- Bi2O2Se in I4/mmm, using the r²SCAN-relaxed structure: GGA-PBEsol (remark: on the structure from r²SCAN) high-frequency dielectric constant 12.9; vs experiment: electronic permittivity 13.3 (single crystal, in the basal plane, infrared reflectivity fit)
- TlCl in Pm-3m, on the r2SCAN+rVV10 structure: HSE (remark: on the structure from r²SCAN+rVV10) high-frequency dielectric constant 4.96; vs experiment: electronic permittivity 5.1 (CsCl type, infrared reflectivity oscillator fit)
- weissbergite (TlSbS2) in P-1, based on the r²SCAN-rVV10 crystal structure: GGA-PBEsol (remark: on the structure from r²SCAN+rVV10) high-frequency dielectric constant 10.8; vs experiment: electronic permittivity 10.732 (300 K, refractive index dispersion)
- Sr(NO3)2 in Pa-3: HSE high-frequency dielectric constant 2.35; vs experiment: electronic permittivity 2.46